DFT results

We ran rVV10 on Mo3CrS4Se4 in P3m1 (+1.6% uniaxial strain along [11-20], other dimensions held) and found that its energy relative to the unstrained cell is 2.589 meV/atom and its uniaxial stress, positive in tension is 2.656 GPa.

When 3C-CSi in F-43m is calculated with LDA, the formation energy is -0.26 eV/atom. As measured, CSi (F-43m) has a formation enthalpy of -62.7 kJ/mol, or -0.325 eV/atom (3C, 298 K).

When Sc3NO3 in R-3m is calculated with PBEsol, the density is 3.803 g/cm³, the mean distance to the nearest neighbour is 2.059 Å, the lattice constant a is 6.250 Å, the lattice constant c is 15.25 Å and the mean distance from the Sc site to its first shell of neighbours is 2.111 Å.

We ran r²SCAN on a sheet of GeBi2Te4 (remark: doubtful) and found that its electron affinity is 4.20 eV.

When Co20Ga3C6 in Fm-3m is calculated with PBE, the lattice constant a is 10.36 Å.

When IPW in P-6m2 is calculated with optB88-vdW, the density of states within about 0.2 eV of the Fermi level is 0.658 states/eV per atom.

When HfTiN2 in Pmmn is calculated with PBE, the density of states within about 0.2 eV of the Fermi level is 0.371 states/eV per atom.

We ran PBEsol on Ga₃InN₄ in P3m1 (uniaxial strain ∥ [0001]: -2%) and found that its lattice constant a is 3.279 Å, its lattice constant c is 10.49 Å, its density is 6.459 g/cm³, its mean distance to the nearest neighbour is 1.950 Å, its shortest distance from In to its first shell of neighbours is 2.066 Å and its longest distance from In to its first shell of neighbours is 2.146 Å.

When CaMnSb₂ in I4/mmm (at p = 8 GPa) is calculated with r2SCAN+rVV10, the net magnetic moment is 0.00 μB/atom.

We ran PBEsol on LaO₃Sc in P3m1 and found that its hole mass (harmonic mean over directions) is 1.871 m_e.

When MoNbS₄ in P-6m2 is calculated with PBEsol+SOC, the density of states within about 0.2 eV of the Fermi level is 0.447 states/eV per atom.

We ran PBE+D3(BJ) on TaW3S6Te2 in P3m1 (+0.75% uniaxial strain along [1-100]) and found that its lattice constant a is 3.247 Å, its lattice constant c is 25.26 Å, its density is 8.543 g/cm³, its mean distance to the nearest neighbour is 2.482 Å, its shortest distance from S to its first shell of neighbours is 2.405 Å and its longest distance from S to its first shell of neighbours is 2.435 Å.

We ran PBEsol on IrO2 in P42/mnm (+1.5% biaxial strain in the (110) plane) and found that its density of states within about 0.2 eV of the Fermi level is 0.509 states/eV per atom.

When CrGe₂S₃ in Immm is calculated with r2SCAN+rVV10, the net magnetic moment is 0.67 μB/atom.

We ran PET-OMat-S (machine-learned potential) on SnZnSSe in P3m1 (remark: doubtful: the cell is unstable against strain in DFT) and found that its elastic constant C11 is 55.36 GPa, its elastic constant C12 is 24.87 GPa, its elastic constant C13 is 18.31 GPa, its elastic constant C33 is 37.43 GPa and its elastic constant C44 is -11.59 GPa.

We ran MACE-MPA-0 (machine-learned potential) on CdSe₂Zn in P3m1 (+1.2% isotropic strain within the (0001) plane) and found that its energy relative to the unstrained cell is 2.097 meV/atom and its mean in-plane stress, positive in tension is 1.029 GPa.

When O₆ScSn₂Ta in Amm2 is calculated with r²SCAN, the density is 6.680 g/cm³, the mean distance to the nearest neighbour is 1.993 Å, the lattice constant a is 8.012 Å, the lattice constant b is 5.867 Å, the lattice constant c is 5.916 Å and the mean distance from the Sn site to its 3 nearest neighbours is 2.250 Å.

When magnetite (Fe₃O₄) (uniaxial strain ∥ [001]: +2%) is calculated with LDA, the density of states within about 0.4 eV of the Fermi level is 0.535 states/eV per atom, the spin polarisation near the Fermi level is -60.29 % and the largest spin moment on one atom is 3.419 μB. Experiment gives unstrained Fe3O4 (Fd-3m) an ordered moment of 3.82 μB (for Fe, A site, polarized neutron diffraction).

When orthorhombic NiGe in Pnma is calculated with PET-OMat-S (machine-learned potential), the volume is 13.6 Å³/atom. As measured, it has a volume of 13.40 Å³/atom (diffraction).

When GeNi₂Si in Pmn2₁ is calculated with PET-OMat-S (machine-learned potential), the volume is 12.9 Å³/atom.

When Cl₄Cs₆O in R-3c (under uniaxial strain of +2% in the [0001] direction, other dimensions fixed) is calculated with PBEsol, the mean distance to the nearest neighbour is 3.059 Å, the shortest distance from Cl to its first shell of neighbours is 3.429 Å and the longest distance from Cl to its first shell of neighbours is 3.829 Å.

We ran PBE on monoclinic HfO₂ and found that its volume is 11.5 Å³/atom. In experiments on it, the volume is 11.53 Å³/atom (diffraction).

We ran PBE on MgO₄Zn₃ in I-42m (-0.75% isotropic strain within the (001) plane) and found that its lowest optical phonon at the zone centre (negative if imaginary) is 132.5 cm⁻¹.

When FeLa₂O₆Sc in Pm is calculated with HSEsol, the net magnetic moment is 0.50 μB/atom.